1. NbMo₃Se₆Te₂ (P3m1), at 6 GPa: HSE06+D3(BJ) density of states within about 0.4 eV of the Fermi energy 0.225 states/eV per atom
2. Y8C2BiPb3 (Amm2): BEEF-vdW density of states within about 0.4 eV of the Fermi energy 0.483 states/eV per atom
3. La₂Ni₁₇ (R3̄m): DFT-LDA density of states within about 0.4 eV of the Fermi energy 1.554 states/eV per atom, spin polarization near E_F -34.25 %, maximum atom-resolved spin moment 0.436 μB
4. Mo2TiVO8 (Cmmm): DFT (PBEsol) (remark: not the ground state) density of states within about 0.4 eV of the Fermi energy 0.440 states/eV per atom, spin polarization near E_F 14.16 %, maximum atom-resolved spin moment 0.707 μB
5. Ba3ScCo2O9 (P-3m1): DFT (PBEsol) density of states within about 0.4 eV of the Fermi energy 0.579 states/eV per atom, spin polarization near E_F -57.11 %, maximum atom-resolved spin moment 1.057 μB
6. BaSrZn₂Si₂ (P6̄m2): r2SCAN meta-GGA density of states within about 0.4 eV of the Fermi energy 0.351 states/eV per atom
7. InSbSeTe₂ (R3̄m), R3̄m-type order, 0% pairs of dissimilar atoms: r2SCAN+D3(BJ) (remark: doubtful) density of states within about 0.4 eV of the Fermi energy 0.290 states/eV per atom
8. CaTi2O4-type iron(II,III) oxide, at 5 GPa: r2SCAN meta-GGA (remark: not the ground state) density of states within about 0.4 eV of the Fermi energy 0.323 states/eV per atom, spin polarization near E_F -91.50 %, maximum atom-resolved spin moment 4.041 μB [measured: Fe3O4 (Fd-3m) at ambient pressure: ordered moment 3.82 μB (single crystal, for Fe, 298 K, A (tetrahedral) site, 1.2% Ti, room temperature uncertain)]
9. FePt₃Ni₁₂ (P4/mmm), using the FeCo₃Ni₁₂ cell parameters: v2-sregTM density of states within about 0.4 eV of the Fermi energy 1.093 states/eV per atom, spin polarization near E_F -50.55 %, maximum atom-resolved spin moment 2.795 μB
10. TaSn₂Pt₂Se₁₀ (P3̄m1): SCAN+rVV10 density of states within about 0.4 eV of the Fermi energy 0.195 states/eV per atom
11. In2SbAs (P-6m2): BEEF-vdW density of states within about 0.4 eV of the Fermi energy 0.516 states/eV per atom
12. VSeTe (P-3m1): HSE06+D3(BJ) density of states within about 0.4 eV of the Fermi energy 0.162 states/eV per atom, spin polarization near E_F 0.37 %, maximum atom-resolved spin moment 1.444 μB
13. Y₂Co₆Al₃B (P6̄m2), uniaxially strained by -2% along [0001]: r2SCAN meta-GGA density of states within about 0.4 eV of the Fermi energy 0.678 states/eV per atom, maximum atom-resolved spin moment 0.802 μB
14. W₃Si₅C₈ (P3m1): DFT-LDA density of states within about 0.4 eV of the Fermi energy 0.321 states/eV per atom
15. Sr₂Mg₂SiSn (P2₁/m), using the Sr₂Mg₂SiGe cell parameters: DFT (PBEsol) density of states within about 0.4 eV of the Fermi energy 0.235 states/eV per atom
16. YFe₃ (R3̄m): DFT (PBEsol) density of states within about 0.4 eV of the Fermi energy 1.048 states/eV per atom, spin polarization near E_F -12.29 %, maximum atom-resolved spin moment 1.947 μB [measured: ordered moment 1.77 μB (polycrystal, for Fe, 2 K, mean over Fe sites)]
17. MoCoSi (Pnma): DFT (PBEsol) density of states within about 0.4 eV of the Fermi energy 0.824 states/eV per atom, G_Hill 123.5 GPa, Hill-averaged Young's modulus 320.4 GPa, Poisson's ratio (Hill) 0.297, longitudinal wave speed c_L in a polycrystal 7.201 km s⁻¹, transverse acoustic velocity v_T in polycrystalline form 3.868 km s⁻¹
18. ZrTiSi4 (P-1): vdW-DF3-opt2 density of states within about 0.4 eV of the Fermi energy 0.297 states/eV per atom
19. La₄Zr₃ScBi₂Sb₂ (C2): HSE06 hybrid DFT density of states within about 0.4 eV of the Fermi energy 1.034 states/eV per atom
20. Sn4SeS5Te2 (P1), on the lattice of Pt4SeS5Te2: DFT-LDA density of states within about 0.4 eV of the Fermi energy 0.241 states/eV per atom
21. Fe₂Pd₉Bi (I4/mmm), at 7.5 GPa: r2SCAN meta-GGA (remark: not the ground state) density of states within about 0.4 eV of the Fermi energy 0.617 states/eV per atom, spin polarization near E_F -40.98 %, maximum atom-resolved spin moment 3.600 μB
22. TiVRh (P2/c), at 10 GPa: TM density of states within about 0.4 eV of the Fermi energy 0.977 states/eV per atom
23. La₂Cu₂O₅ (P4₂/m): DFT (PBEsol) density of states within about 0.4 eV of the Fermi energy 0.376 states/eV per atom
24. TiBi₄ (Ibam): HISS+SOC density of states within about 0.4 eV of the Fermi energy 0.418 states/eV per atom